DFT results

HSE06@PBE run on SnMgO2, 2D sheet, strained -1% along both in-plane axes finished: calculated band gap Eg = 2.96 eV
PET-OMAD-S (machine-learned potential) run on Sn2SiGe3 in P3m1, -0.75% biaxial strain parallel to (0001) finished: E(ε) − E(0) = 1.149 meV atom⁻¹, direction-averaged in-plane stress σip (positive for tension) = -0.942 GPa
DFT (PBEsol) run on Cu2CoPtAl4 in Cmmm, -2% biaxial strain parallel to (100) finished: longest Pt–X distance (X = first-shell neighbor) = 3.048 angstrom, perpendicular strain ε⊥ along the (100) normal = 3.514 %
DFT (PBE) run on fluorite-type PtGa2 in Fm-3m finished: E_f = -0.59 eV/atom
DFT (PBEsol) run on orthorhombic PbF2 finished: longest F–X distance (X = first-shell neighbor) = 2.606 angstrom
DFT (PBEsol) run on Fe3Co8Pd in P2/m finished: magnetic moment per atom = 1.72 μB/atom
DFT (PBE) run on w-BN in P63mc, -2.25% biaxial strain in the (0001) plane finished: volume per atom = 5.7 Å³/atom [experiment: unstrained BN (F-43m): volume = 5.91 Å³/atom (diffraction)]
DFT (PBEsol) run on In3Ag5O4 in C2/m finished: DOS near EF (about ±0.4 eV) = 0.286 states/eV per atom
DFT (PBEsol) run on Pd3Al in Pm-3m, in the Ni3Al lattice finished: ⟨dNN⟩ = 2.488 angstrom, mean bond length between the Pd site and its 12 nearest neighbours = 2.488 angstrom
HSE06@PBE run on rock-salt LiCl in Fm-3m, +2% biaxial strain in the (001) plane, other dimensions held finished: calculated band gap Eg = 7.54 eV [experiment: unstrained LiCl (rock salt, Fm-3m): band gap = 9.4 eV (mostly low-temperature values)]
optB86b-vdW run on Ir2P in Fm-3m finished: softest optical mode frequency at q = 0 (negative if unstable) = 180.0 cm^-1
DFT (PBEsol) run on ThCr2Si2-type BaNi2As2, +1.5% uniaxial strain parallel to [001] (remark: doubtful) finished: cell parameter a = 4.026 angstrom [experiment: unstrained BaNi2As2 (I4/mmm): a = 4.112, c = 11.54 Å]